Calculated properties

| Formula | Space group | Case | Theory | Remark | Calculated minimum direct band gap [eV] | observed |
|---|---|---|---|---|---|---|
| rock-salt LiCl | Fm-3m | - | WC | - | 6.355 | band gap 9.4 eV |
| MgZn2Al2O6 | R3m, no. 160 | - | HISS | - | 5.070 | - |
| RbLiZnSe2 | I-4m2, no. 119 | - | B3PW91 | - | 3.258 | - |
| ordered Cd0.25Zn0.75S0.25Se0.75 | P3m1, no. 156 | - | HSE06 hybrid DFT | - | 1.870 | - |
| ScInGaN3 | P3m1, no. 156 | +1.5% [0001] uniaxial strain | LDA (VWN) | - | 1.546 | - |
| Cs2SeN2 | R-3m, no. 166 | - | HSE06 hybrid DFT | - | 2.337 | - |
| tetragonal barium molybdate | - | (001) in-plane biaxial strain of +0.75% | vdW-DF | - | 3.760 | unstrained BaMoO4 (scheelite, I41/a): optical gap 4.5 eV (powder, ball-milled 5 h at 500 rpm, crystallite size 24 nm, UV-Vis absorption) |
| VPtAl | F-43m, no. 216 | at the lattice parameters of TaPtAl | rSCAN | - | 0.304 | - |
| ordered GaP0.8Sb0.2 | R3m, no. 160 | pressurized to 1.5 GPa | evGW0@r²SCAN | doubtful | 0.998 | - |
| K2Pt3Se4 | Fmmm | - | rSCAN | - | 1.313 | - |
| Ga3PAs2 | P3m1, no. 156 | +1% [0001] uniaxial strain | HSE06 hybrid DFT | - | 1.644 | - |
| cotunnite HfO2 | Pnma | +2.4% biaxial strain in the (001) plane | RS-DDH | - | 5.215 | unstrained HfO2 (monoclinic, P21/c): smallest direct gap 5.61 eV (powder, 300 K, diffuse reflectance) |